MnTe<sub>2</sub> [Pa-3, #205] by LAK (remark: doubtful) → V/N 30.6 Å³ per atom
wurtzite GaN by GFN1-xTB (tight binding) (remark: without LO-TO splitting) → highest Γ-point phonon frequency 461 1/cm; vs experiment: highest zone-centre phonon = 692 cm⁻¹ (300 K, inelastic x-ray scattering)
NbTaVO<sub>6</sub> [C2/m, #12] by GGA-PBEsol → electronic density of states near the Fermi level (within about 0.4 eV) 0.396 states/eV per atom, spin polarisation of the electronic states near the Fermi level 45.44 %
Sn5Bi3 [R3m] by DFT-LDA → electronic density of states near the Fermi level (within about 0.2 eV) 0.443 states/eV per atom
C15 LaAl<sub>2</sub> by GGA-PBEsol → ΔH<sub>f</sub> -0.51 eV/atom; vs experiment: formation enthalpy = -36 kcal/mol (298 K)
ordered In<sub>0.75</sub>Ga<sub>0.25</sub>Te [I422, #97], under biaxial strain of +1% in the (001) plane by r²SCAN → energy relative to the unstrained structure 0.804 meV/atom, average in-plane stress (σ<sub>xx</sub> + σ<sub>yy</sub>)/2 (tensile > 0) 0.424 GPa
TaTiO<sub>4</sub> [Cmmm, #65] by GGA-PBEsol → electronic density of states near the Fermi level (within about 0.2 eV) 0.541 states/eV per atom, spin polarisation of the electronic states near the Fermi level 36.42 %, maximum local spin moment 0.384 μB
GaMnSe<sub>2</sub>Br [P2/m, #10] by MACE-MPA-0 (machine-learned potential) (remark: not the ground state) → V/N 25.4 Å³ per atom
Pt2CuAl6 [I4/mmm], +1.5% biaxial strain in the (001) plane by GGA-PBE → theoretical band gap 0.00 eV
WSSe [Cm, #8], under biaxial strain of +1.6% in the (100) plane by PBE+D3(BJ) → distance from W to its farthest first-shell neighbor 2.550 Å, lattice strain perpendicular to the (100) planes -0.571 %
HfZrCN [R3m] by PET-OMat-S (machine-learned potential) → V/N 12.4 Å³ per atom
PbSi4C7 [P-6] by PBE+D3(BJ) → V/N 13.5 Å³ per atom
PbGeO2 [Cmc21] by GW (G0W0@PBE) → theoretical band gap 1.86 eV
Si<sub>3</sub>CO<sub>8</sub> [C2, #5] by r²SCAN → incompressibility 38 GPa
NbVO<sub>4</sub> [Cmmm, #65], under biaxial strain of +3% in the (010) plane by GGA-PBEsol → distance from V to its farthest first-shell neighbor 2.026 Å, lattice strain perpendicular to the (010) planes -1.375 %
Ag<sub>2</sub>NaPS<sub>4</sub> [P-42<sub>1</sub>m, #113] by DFT-LDA → maximum zone-centre vibrational frequency of the computational cell 530.3 1/cm, ΔE relative to the I-42m configuration 49.78 meV/atom
rock-salt GdN by GGA-PBEsol → lattice constant a 4.925 Å, calculated density 9.525 g/cm3, average distance from each atom to its closest neighbor 2.462 Å, shortest Gd–neighbor distance in the first coordination shell 2.462 Å, distance from Gd to its farthest first-shell neighbor 2.462 Å; vs experiment: a = 4.99 Å (NaCl type), density = 9.1 g/cm³ (cubic, theoretical density)
WMoGe2Si2 [Cm], +2.4% biaxial strain in the (010) plane by r²SCAN → lattice constant a 8.850 Å, b-axis length 3.228 Å, lattice parameter c 6.687 Å, calculated density 9.034 g/cm3, average distance from each atom to its closest neighbor 2.650 Å, shortest Si–neighbor distance in the first coordination shell 2.647 Å
Au<sub>6</sub>Cs<sub>4</sub>S<sub>5</sub> [P31m, #157] by HSE → theoretical band gap 3.20 eV
PbHfO<sub>4</sub> [P-4m2, #115], lattice parameters set to HfZrO<sub>4</sub> values by HSE → theoretical band gap 1.73 eV
AlSc<sub>2</sub>PAs<sub>2</sub> [P-6m2, #187] by GGA-PBEsol → calculated density 3.138 g/cm3, average distance from each atom to its closest neighbor 2.516 Å, lattice constant a 4.396 Å, lattice parameter c 9.415 Å, average Al-site bond length (3 nearest neighbors) 2.538 Å
GaZnMg<sub>14</sub> [Amm2, #38] by GGA-PBE → ΔH<sub>f</sub> -0.02 eV/atom
Hg<sub>2</sub>CuZr [F-43m, #216], under biaxial strain of +2% in the (001) plane by r²SCAN → calculated density 12.23 g/cm3, average distance from each atom to its closest neighbor 2.907 Å, shortest Zr–neighbor distance in the first coordination shell 2.907 Å, distance from Zr to its farthest first-shell neighbor 2.907 Å, lattice strain perpendicular to the (001) planes -3.200 %
SnPbO<sub>3</sub> [Pm-3m, #221], lattice parameters set to PbTiO<sub>3</sub> values by GGA-PBEsol → theoretical band gap 2.84 eV; vs experiment: unstrained SnPbO3 (Fd-3m): band gap = 2.8 eV (powder, UV-vis diffuse reflectance)
Al<sub>2</sub>Ga<sub>2</sub>GeO<sub>8</sub> [C2/m, #12], uniaxially strained by +2.4% along [001] by GGA-PBE → distance from O to its farthest first-shell neighbor 1.971 Å, avg. transverse strain ε<sub>T</sub> -0.668 %
cubic Laves phase Mo<sub>2</sub>Zr, uniaxially strained by -0.8% along [110] by PET-OMAD-S (machine-learned potential) → V/N 17.8 Å³ per atom; vs experiment: unstrained Mo2Zr (Fd-3m): volume = 18.15 Å³/atom (diffraction)
Pd<sub>2</sub>BaP<sub>2</sub> [P4/mmm, #123] by r²SCAN → V/N 20.9 Å³ per atom
NbHfN<sub>2</sub> [P4/mmm, #123] by r²SCAN → electronic density of states near the Fermi level (within about 0.2 eV) 0.433 states/eV per atom, Voigt–Reuss–Hill shear modulus 151.9 GPa, Hill Young's modulus E<sub>H</sub> 390.5 GPa, elastic constant C<sub>11</sub> 499.2 GPa, elastic constant C<sub>12</sub> 275.2 GPa, elastic constant C<sub>13</sub> 140.3 GPa
ordered In<sub>0.625</sub>Al<sub>0.375</sub>P<sub>0.875</sub>As<sub>0.125</sub> [Cm, #8], under biaxial strain of +1.5% in the (001) plane by vdW-DF-C09 → theoretical lowest direct bandgap 1.262 eV
W3Ta4 [R3m] by PET-OMat-S (machine-learned potential) → V/N 17.8 Å³ per atom
InCl<sub>3</sub> [R-3c, #167] by r²SCAN → average electron effective mass 0.46 m_0
rhombohedral Sb [R-3m], -1.2% uniaxial strain along [0001] by GGA-PBEsol → theoretical band gap 0.00 eV; vs experiment: unstrained Sb (amorphous): band gap = 0.1 eV